{"formula": "W2MoS6O3", "sg": "Cmmm", "case": "at 3 GPa", "xc": "GGA-PBE", "computed band-gap energy [eV]": 0.00}
{"formula": "B2 ZnAu", "xc": "r²SCAN", "density of states N(E) averaged over approximately E_F ± 0.2 eV [states/eV per atom]": 0.233, "average Fermi velocity [10⁵ m/s]": 15.21}
{"formula": "Sn₂HfSiO₈", "sg": "Pmmm, #47", "case": "(001) plane strained biaxially by +1%", "xc": "GGA-PBE", "computed smallest direct gap [eV]": 1.427}
{"formula": "Zr₂PbMgS₆", "sg": "Pmm2, #25", "xc": "PET-MAD-S 1.6 (machine-learned potential)", "remark": "without LO-TO splitting", "highest phonon wavenumber at q = 0 (without LO–TO splitting) [1/cm]": 424}
{"formula": "Hf₆CN₅", "sg": "C2/m, #12", "xc": "PET-OMAD-S (machine-learned potential)", "incompressibility [GPa]": 262}
{"formula": "GeO2", "sg": "P6422", "xc": "HSE03", "computed band-gap energy [eV]": 5.01, "measured": "GeO2 (rutile, P42/mnm): band gap = 4.68 eV"}
{"formula": "SnPb₅CaGeO₂", "sg": "Amm2, #38", "xc": "GGA-PBEsol", "volume [Å³/atom]": 24.0}
{"formula": "ordered In₀.₅Ga₀.₅P", "sg": "P3m1, #156", "case": "[11̄00] axis strained by -3%, remaining dimensions unchanged", "xc": "GGA-PBE", "total energy per atom referenced to zero strain [meV atom⁻¹]": 8.549, "tension-positive uniaxial stress [GPa]": -3.852}
{"formula": "Ga₂YN₃", "sg": "P3̄m1, #164", "xc": "GGA-PBE", "electron effective mass m* [m_0]": 0.31}
{"formula": "rock-salt aluminum arsenide", "sg": "Fm3̄m, #225", "xc": "revTPSS", "volume [Å³/atom]": 18.1, "measured": "AlAs (F-43m): volume = 22.67 Å³/atom (diffraction)"}
{"formula": "sulvanite NbCu₃Te₄", "sg": "P4̄3m, #215", "xc": "GGA-PBEsol", "formation energy [eV/atom]": -0.25}
{"formula": "sinoite (disilicon dinitride oxide)", "xc": "GW (G0W0@PBE)", "computed smallest direct gap [eV]": 6.952}
{"formula": "InSc₂YN₄", "sg": "R3̄m, #166", "case": "ε_[0001] = -1.2%, uniaxial", "xc": "optB88-vdW", "computed smallest direct gap [eV]": 1.653}
{"formula": "HfGeO4", "sg": "P-4m2", "xc": "GGA-PBE", "cell parameter a [Å]": 3.451, "unit-cell parameter c [Å]": 5.478, "density [g cm⁻³]": 8.021, "average nearest-neighbor distance ⟨d_NN⟩ [Å]": 1.951}
{"formula": "3C-aluminum nitride", "xc": "LDA", "computed smallest direct gap [eV]": 4.408, "measured": "AlN (F-43m): smallest direct gap = 5.93 eV (film, spectroscopic ellipsometry)"}
{"formula": "manganese (Mn)", "sg": "Im3̄m, #229", "case": "3 GPa", "xc": "MACE-MPA-0 (machine-learned potential)", "volume [Å³/atom]": 10.7, "measured": "Mn (I-43m) at ambient pressure: volume = 12.21 Å³/atom (298 K, diffraction)"}
{"formula": "CuAgCo₂", "sg": "P6̄m2, #187", "xc": "GGA-PBEsol", "lowest optical-branch frequency at the BZ center (negative for an imaginary mode) [1/cm]": 69.50}
{"formula": "ordered In₀.₅Ga₁.₅O₃", "sg": "Cm, #8", "case": "+4.5% (001) biaxial strain, out-of-plane dimension fixed", "xc": "GGA-PBE", "average nearest-neighbor distance ⟨d_NN⟩ [Å]": 1.944, "shortest center-to-vertex distance in the Ga coordination polyhedron [Å]": 1.858, "distance from Ga to its farthest first-shell neighbor [Å]": 2.287}
{"formula": "SnSSe", "case": "atomically thin sheet, uniaxially strained in-plane by +1.5%, normal to a shortest lattice vector", "xc": "rev-vdW-DF2", "hole effective mass (harmonic mean over directions) [m_0]": 0.381, "total energy per atom referenced to zero strain [meV atom⁻¹]": 1.709, "uniaxial membrane stress (negative in compression) [N/m]": 0.869}
{"formula": "InAlN2", "sg": "P3m1", "xc": "PBE+D3(BJ)", "computed smallest direct gap [eV]": 1.022, "measured": "Al0.5In0.5N (alloy, wurtzite, P63mc): optical gap = 2.56 eV (film, sputtered on sapphire, degenerate n-type 10^20-10^21 cm-3, Burstein-Moss shifted)"}
{"formula": "ordered W₀.₅Mo₀.₅Te₂", "sg": "P6̄m2, #187", "xc": "rev-vdW-DF2", "volume [Å³/atom]": 25.4}
{"formula": "hexagonal VBaSe₃", "sg": "P6₃/mmc, #194", "case": "(0001) plane strained biaxially by -1%", "xc": "GGA-PBE", "strain perpendicular to the (0001) plane [%]": 0.743}
{"formula": "Hf₅C₂N₃", "sg": "I4/mmm, #139", "case": "ε_[001] = -1.2%, uniaxial", "xc": "GGA-PBEsol", "volume [Å³/atom]": 11.6}
{"formula": "zinc-blende SnC", "sg": "F-43m", "xc": "rev-vdW-DF2", "energy relative to the Imm2 phase [meV atom⁻¹]": -255.4}